At the r2SCAN level, TaNb5C4 (C2/m, No. 12) shows a volume of 13.0 Å³/atom.

According to r2SCAN, Ti2TaAuC (P4/mmm, No. 123) has a mean Bader basin volume (Ti) of 10.0 Å³, a mean Bader basin volume (Ta) of 14.6 Å³, a mean Bader basin volume (Au) of 27.2 Å³ and a mean Bader basin volume (C) of 12.3 Å³.

At the r2SCAN level, K2NiIO6 (C2/m, No. 12) shows a net magnetic moment of 0.00 μB/atom.

At the r2SCAN level, CdAl2SeS3 (P1, No. 1) shows a hole mass (at 17° from c) of 1.3 m_e, a hole mass (at 17° from [1−10]) of 3.2 m_e and a hole mass (at 11° from [111]) of 4.4 m_e.

According to r2SCAN, Ba4ZnTiTa2O12 (I41/amd, No. 141) has a nearest neighbours (Ta–O) of 1.92 Å, a nearest neighbours (Ti–O) of 1.97 Å, a nearest neighbours (Zn–O) of 2.10 Å and a nearest neighbours (Ba–O) of 2.83 Å.

At the r2SCAN+U level, LaCr3Ti4O12 (Im-3, No. 204) shows a unscreened plasma energy of free electrons of 1.40 eV, a lowest plasmon of 12.42 eV, a sunlight absorbed by an opaque piece of 82 %, a daylight through a 10 nm film of 73 % and a mean interband ε2 from 800 to 2500 nm of 2.3.

At the r2SCAN level, MgTiRuIr (F-43m, No. 216) shows an interband ε2 (3 eV) of 28 and an interband ε2 (5 eV) of 9.2.

At the r2SCAN level, K2AmP4O12 (I-4) shows a sizes of spin moments (with spin-orbit coupling, Am) of 6.14 μB and a net spin moment (with spin-orbit coupling) of 6.87 μB per formula unit.

At the r2SCAN level, K2CAsPO7 (P21/m, No. 11) shows an electrons per atom (filled shells, As 4p) of 1.7, a band centre from the valence band top (filled shells, As 4p) of -4.51 eV, an electrons per atom (filled shells, P 3p) of 1.1, a band centre from the valence band top (filled shells, P 3p) of -5.02 eV, an electrons per atom (filled shells, O 2p) of 4.9 and a band centre from the valence band top (filled shells, O 2p) of -3.09 eV.

At the r2SCAN level, BaPdP (P213) shows a states at the Fermi level of 0.31 per eV per atom.

At the r2SCAN level, Hf4SiC2As (P-6m2, No. 187) shows a plasma frequency of 3.54 eV, a rms Fermi velocity of 4.88 ×10⁵ m/s, a resistivity times mean free path of 20.2 ×10⁻¹⁶ Ω m², a lowest plasma frequency of 2.14 eV, a highest plasma frequency of 4.06 eV and a resistivity times mean free path along best axis of 15.8 ×10⁻¹⁶ Ω m².

According to r2SCAN, Ba3Mg4Pd4 (Immm, No. 71) has a width of hyperbolic range of 0.00 eV and a mean interband ε2 from 800 to 2500 nm of 30.

According to r2SCAN+SOC, Ag2PtI6 (P-31m) has a valence spin splitting of 0.00 meV, a valence spin splitting coefficient α of 0.00 eV Å, a conduction spin splitting of 0.00 meV and a conduction spin splitting coefficient α of 0.00 eV Å.

According to r2SCAN+U, TlV2WO8 (C2/m, No. 12) has a volume of 16.9 Å³/atom.

According to r2SCAN+U, iron(III) phosphate-II has a bulk modulus of 111 GPa. In the lab, it shows a bulk modulus of 104 GPa (high-pressure neutron powder diffraction).

At the r2SCAN level, Ta4Sb (I4/m, No. 87) shows a volume of 18.6 Å³/atom.

According to r2SCAN, Nb3Mn (Cmcm, No. 63) has a nearest neighbours (Nb–Mn) of 2.78 Å and a nearest neighbours (Nb–Nb) of 2.78 Å.

At the r2SCAN level, BaCa2Mg (P4mm, No. 99) shows a mean Bader charge (Ba) of 0.78 e, a mean Bader charge (Ca) of 0.44 e and a mean Bader charge (Mg) of -1.66 e.

According to r2SCAN, HfCu3 (Pmmn, No. 59) has a states at the Fermi level per eV per atom of its element (Hf 5d) of 1.10 and a states at the Fermi level per eV per atom of its element (Cu 3d) of 0.11.

At the r2SCAN level, Zr3C (Immm, No. 71) shows a formation energy of -0.46 eV/atom.

According to r2SCAN+rVV10, C10H12ClNO (P-1, No. 2) has a mean electron effective mass of 2.50 m_e.

According to r2SCAN+U, BaPrMn2O5 (P4/mmm, No. 123) has a wavelength (dip in reflectance) of 740 nm and a reflectance (dip in reflectance) of 6 %.

According to r2SCAN+U, Ag3FeBr2F6 (C2, No. 5) has a volume of 17.3 Å³/atom.

At the r2SCAN+U+rVV10 level, MnIF2 (C2/m, No. 12) shows a site moments (Mn) of 4.27 μB and a site moments (F) of 0.08 μB.

According to r2SCAN+rVV10 shifted to the HSE06 gap, Rb2ThS3 (C2/m) has a refractive index at long wavelengths of 2.08, an electronic permittivity of 4.31, a refractive index at 589 nm of 2.16, a birefringence at long wavelengths of 0.064, a birefringence at 589 nm of 0.080 and a Abbe number of 17.

According to HSE06, TlMnF6 (P-1) has a sizes of the largest moments within atomic spheres (Mn) of 3.30 μB.

According to r2SCAN+U, Li2CoCr2O6 (C2/m) has a resistivity times mean free path along worst axis of 390 ×10⁻¹⁶ Ω m² and a spin polarisation of current of 100 %.

According to r2SCAN+rVV10, CrSbS4 (C2/m, No. 12) has a hole mass (at 5° from the normal to the bc plane) of 0.47 m_e, a hole mass (along b) of 2.8 m_e and a hole mass (at 5° from c) of 4.5 m_e.

According to r2SCAN, CuTiS3 (Pnma, No. 62) has a colour CIELAB (L*) of 68, a colour CIELAB (a*) of -4, a colour CIELAB (b*) of -2 and a colour CIELAB (C*) of 4.

According to r2SCAN+rVV10, BiAsO3 (P21/c, No. 14) has a gap slope with pressure of -62.1 meV/GPa, a calculated gap slope with log volume of 2.26 eV and a hydrostatic bulk modulus of 36.4 GPa.

At the r2SCAN level, NiCr2Se4 (C2/m, No. 12) shows a shear modulus of 43.1 GPa, a Young's modulus of 107 GPa, a Poisson ratio of 0.24, a density of 6.04 g/cm³, a hydrostatic bulk modulus of 68.8 GPa and a universal anisotropy index of 0.36.

At the r2SCAN level, Y6CO5 (C2/m, No. 12) shows a formation energy of -2.73 eV/atom.